Calculated properties

Q: What does vdW-DF-C09 give for HfZrN₂ (space group P6̄m2) (uniaxially strained by +3.6% along [0001], zero transverse strain)?
A: The D(E) averaged from about 0.2 eV below to about 0.2 eV above E_F is 0.326 states/eV per atom, the strain energy per atom is 25.81 meV/atom and the tension-positive uniaxial stress is 18.25 GPa.

Q: What does DFT (PBE) give for NaYPd₁₀ (space group P6/mmm) (-0.8% strain applied along the [0001] axis)?
A: The D(E) averaged from about 0.4 eV below to about 0.4 eV above E_F is 0.813 states/eV per atom.

Q: What does HSE06@PBE give for Al₄As₃Sb (space group Cm) (ε_biax = +1.5% in the (010) plane)?
A: The computed energy band gap is 1.50 eV.

Task: estimate the PET-OMat-S (machine-learned potential) result for AuSi₄ (space group Ccce).
Answer: cell volume per atom 16.4 Å^3/atom

Task: estimate the DFT (PBEsol) result for BaSrMg₄ (space group P6₃mc).
Answer: cell volume per atom 31.4 Å^3/atom

Q: What does MACE-MPA-0 (machine-learned potential) give for Zn₃SSe₂ (space group I4̄m2) (-1% strain applied along the [001] axis)?
A: The strain energy per atom is 0.311 meV/atom and the tension-positive uniaxial stress is -0.438 GPa.

Q: What does RPBE give for Cs₂N₂O₃S₃ (space group Pm) (remark: doubtful: it includes the strain energy of another functional's geometry)?
A: The E_f is -0.36 eV/atom.

Q: What does DFT (PBEsol) give for Cs₂AuSbCl₆ (space group P4/mmm) (at 1 GPa)?
A: The ΔV/V_0 is -3.682 %.

Q: What does DFT (PBEsol) give for GdCoNi₄ (space group Cmmm)?
A: The longest center-to-vertex distance in the Gd coordination polyhedron is 3.126 Å.

Task: estimate the MACE-MPA-0 (machine-learned potential) result for H₂Zn₂SiO₅ (space group Imm2).
Answer: cell volume per atom 12.0 Å^3/atom
In the lab, it shows a volume of 11.46 Å³/atom (70 K, diffraction).

Q: What does DFT (PBE) give for Ge₃Si₃N₈ (space group R3)?
A: The cell volume per atom is 10.7 Å^3/atom.

Q: What does PBE+D3(BJ) give for HfSnSe₄ (space group P3̄m1)?
A: The cell volume per atom is 25.1 Å^3/atom.